With r²SCAN+rVV10, we obtain for cesium tetraiodogallate (CsGaI4) (I-42m) a net magnetic moment μ of 0.00 μB/atom. Calculations on Mg2NiGa (Fm-3m) with GGA-PBEsol yield an atomic volume of 15.6 Å³/atom. With rev-vdW-DF2, we obtain for Pd2Al (Pnma) an atomic volume of 14.5 Å³/atom. With r²SCAN+rVV10, we obtain for Rb2BiInBr6 (I4/m) an electron effective mass of 0.22 m₀. With HSE06, we obtain for CdCl2-type nickelous iodide a calculated direct band gap of 2.52 eV. Experimentally, NiI2 (P-3m1) has a band gap of 2.03 eV (film, 1 layer, 2 K, scanning tunnelling spectroscopy). With DD-r²SCANH with spin-orbit coupling, we obtain for CsK2Sb (Fm-3m) a minimum direct energy gap less the fundamental gap with the dielectric-dependent hybrid DD-r²SCANH of 0.00 eV. Calculations on AgZnVO4 (I-4) with DD-r²SCANH with spin-orbit coupling yield a minimum direct energy gap less the fundamental gap with the dielectric-dependent hybrid DD-r²SCANH of 0.07 eV. With r²SCAN, we obtain for antiperovskite Ti3TlN a calculated energy band gap of 0.00 eV. Calculations on α-aluminum(III) oxide with HSE06 yield a net magnetic moment μ of 0.00 μB/atom. With r²SCAN+rVV10, we obtain for AlHf2N3 (R3m) a crystal density of 10.33 g/cm^3, a cohesion energy of 6.90 eV per atom and a D(E_F) of 0.17 per eV per atom. With at 0 K, r²SCAN, we obtain for AgCdAsO4 (Fdd2) a max. clamped EO coefficient r_ij of 0.76 pm/V, a best-direction ratio of clamped n³r to the dielectric constant along the field of 0.53 pm/V and a maximum n³r (clamped) of 5.8 pm/V. Calculations on HgCdSiTe4 (I-4) with r²SCAN+rVV10 yield a formation energy of -0.24 eV per atom.